First-principles data

- In3PAs2 [P3m1]: HSE06+D3(BJ) calculated bandgap 0.49 eV; vs experiment: In3PAs2 (alloy, F-43m): band gap 0.7 eV (0 K, transmission edge and photoluminescence)
- Ca2SeTe [R-3m]: LDA calculated direct gap Eg,dir 2.411 eV